Computed values

| Compound | Space group | Case | experiment | Theory | Remark | Conduction band minimum below the vacuum level [eV] |
|---|---|---|---|---|---|---|
| GeS2Sb2Te2 | No. 160 | 2D sheet, 1 monolayer | - | rev-vdW-DF2 | doubtful | 5.55 |
| AlGa2Sb3 | No. 156 | (11-20) slab, 4.3 Å slab | - | r²SCAN | - | 3.72 |
| Al3P2As | P3m1 | (11-20) surface, 5.9 Å film | - | PBEsol | - | 5.22 |
| AuInTe2 | No. 160 | (11-20) slab, 6.8 Å slab | - | PBE | - | 4.21 |
| AsBeLi | No. 129 | (100) slab, 11.3 Å slab | - | HSE06@PBE | - | 2.68 |
| PbC2O4 (lead oxalate) | No. 2 | 2D sheet, 2-layer slab | - | LDA | - | 3.06 |
| beta-GaSe | P63/mmc | sheet, 2 layers | GaSe (phase not stated): electron affinity 3.35 eV | HSE06+D3(BJ) | - | 3.55 |
| PbTe (lead telluride) | No. 194 | (010) slab, 15.5 Å slab | PbTe (cubic, Fm-3m): electron affinity 4.6 eV (298 K) | HSE06 | - | 4.15 |
| α-quartz SiO2 | P3121 | (0001) surface, 9.1 Å film | SiO2 (phase not stated): electron affinity 0.9 eV | PBEsol | - | 4.69 |
| Pt2Se6Sn | No. 12 | 2D sheet, 1 monolayer | - | LDA | - | 4.70 |
| ordered PbSe0.6Te0.4 | No. 12 | (110) slab, 8.3 Å slab | - | PBEsol | - | 3.81 |
| HgAs2O6 | P-31m | (11-20) surface, 9.9 Å film | - | PBEsol | - | 5.23 |
| AsIn3Sb2 | No. 44 | (010) slab, 6.8 Å slab | - | HSE06 | - | 4.29 |
| rock-salt CaTe | Fm-3m | (001) surface, 9.4 Å film | CaTe (Fm-3m): electron affinity 3.53 eV (temperature dependence of conductivity and thermionic emission) | r²SCAN | - | 2.70 |
| Y2ScInN4 | I-4m2 | (100) surface, 12.0 Å film | - | PBE0+D3(BJ) | - | 1.73 |
| Mn2PAsS6 | Cm | sheet, 1 layer | - | rev-vdW-DF2 | doubtful | 4.89 |
| GeN2OSi | No. 4 | (100) slab, 4.8 Å slab | - | r2SCAN+rVV10 | - | 3.90 |
| c-boron arsenide | - | (110) slab, 21.9 Å slab | - | SCAN | - | 4.75 |
| GaAs (gallium arsenide) | - | thin (110)-oriented layer, ca. 8 Å thick | - | PBEsol | - | 4.04 |
| SSeW | No. 6 | 2D sheet, 2-layer slab | - | optB86b-vdW | doubtful | 3.93 |
| Mg3ZnO4 | C2/m | (010) surface, 6.0 Å film | - | PBE+D3(BJ) | - | 3.42 |
| wurtzite cadmium oxide | - | (11-20) slab, 7.3 Å slab | - | LDA | - | 5.65 |
| orthorhombic TlF | Pbcm | sheet, 1 layer | - | HSE06@PBE | - | 2.02 |
| R8 germanium | - | (10-10) slab, 3.6 Å film with H-terminated surfaces | - | PBE | - | 3.24 |
| tetragonal gamma-lithium aluminate | - | (001) slab, 6.3 Å slab | - | HSE06@PBE | - | 2.16 |
| ordered InP0.6As0.4 | No. 44 | (100) slab, 8.6 Å slab | - | PBE | - | 4.05 |
| HSi4 | - | 2D sheet, chlorine replacing the outermost hydrogen | - | SCAN | - | 4.90 |
| ordered Ga0.5Al0.5As | No. 156 | (11-20) slab, 12.0 Å slab | - | r²SCAN | - | 3.93 |
| ordered Cd0.4Zn0.6S | No. 160 | (11-20) slab, 3.9 Å slab | - | AM05 | - | 3.28 |
| ordered InSe0.5S0.5 | No. 164 | 2D sheet, 2-layer slab | - | LDA | - | 4.91 |
| 2H-AlAuO2 | - | (11-20) slab, 7.3 Å slab | - | AM05 | - | 4.18 |
| GeSc2SeTe3 | Imm2 | (010) surface, 8.8 Å film | - | PBE | - | 4.08 |